Calculated properties

Formula, Symmetry, System, Method, Remark, Result, measured
chalcopyrite MgSiAs2, I-42d, +3.6% shear strain between [001] and [100], DFT-HSE06, -, computed E_gap 1.74 eV, unstrained MgSiAs2 (I-42d): band gap 1.83 eV
Hg3STe2, "Imm2, #44", on the lattice of Cd3STe2, DFT-PBEsol, without LO-TO splitting, highest optical phonon frequency at Γ 250 1/cm, -
AuC2SnTi4, "P-6m2, #187", -, DFT-PBEsol, -, D(E) averaged from about 0.2 eV below to about 0.2 eV above E_F 0.635 states/eV per atom; modulus of rigidity (Hill average) 76.17 GPa; Young's modulus (Voigt–Reuss–Hill average) 197.5 GPa; C11 279.2 GPa; C12 114.3 GPa; C13 91.85 GPa, -
AgCl4Cs5, "I4/mmm, #139", -0.8% uniaxial strain along [001], PET-MAD-S 1.6 (machine-learned potential), -, elastic strain energy 0.253 meV atom⁻¹; uniaxial normal stress (compression negative) -0.240 GPa, -
CdHgMg2Te4, "I-4, #82", -, SevenNet-0 (machine-learned potential), without LO-TO splitting, highest optical phonon frequency at Γ 240 1/cm, -
B2 AlRu, "Pm-3m, #221", -, DFT-PBEsol, -, D(E) averaged from about 0.4 eV below to about 0.4 eV above E_F 0.763 states/eV per atom; modulus of rigidity (Hill average) 116.2 GPa; Young's modulus (Voigt–Reuss–Hill average) 296.6 GPa; C11 342.6 GPa; C12 159.9 GPa; C44 136.6 GPa, "shear modulus 106 GPa (polycrystal, experimental column of Table 8), Young's modulus 267 GPa"
Ge2Sc, "Cmcm, #63", -, DFT-HSE06, -, computed E_gap 0.00 eV, "band gap 0 eV (a metal, no gap)"
ZnCd4SeTe4, Imm2, -, DFT (LDA), -, CBM effective mass 0.04 m_e, -
3R-MoS2, "R3m, #160", +1% uniaxial strain along [1-100], GFN1-xTB (tight binding), doubtful: it relaxed to a cell whose proportions differ from the given one's by over 8%, atomic volume 17.9 A^3/atom, unstrained MoS2 (R3m): volume 17.73 Å³/atom (diffraction)
Al3GaO4, P1, +1.2% uniaxial strain along [001], HSE12, -, computed E_gap 3.65 eV, -
CuSn3Sr, "I4mm, #107", -, MACE-MPA-0 (machine-learned potential), -, bulk modulus B_0 49 GPa, -
AlAs6In6Sb, "R3m, #160", -, MACE-MPA-0 (machine-learned potential), -, formation energy per atom -0.23 eV atom⁻¹, -